Calculated properties

Formula & Symmetry & Case & Theory & Remark & Result & experimental value \\
\hline
tetragonal barium iron arsenide & - & -0.75% biaxial strain parallel to (110) & PBE & doubtful & length of lattice vector a 3.965 Å; c-axis length 12.53 Å; ρ_calc 6.725 g cm⁻³; mean nearest-neighbour (NN) spacing 2.532 Å; distance from arsenic to the closest atom in its first coordination shell 2.317 Å; longest center-to-vertex distance in the As coordination polyhedron 2.317 Å & unstrained BaFe2As2 (I4/mmm): a = 3.963, c = 13.022 Å (powder XRD) \\
rhombohedral Tl₄Cl₇ & R3̄m, #166 & at p = 4 GPa & TPSS & - & computed Eg 1.7 eV & - \\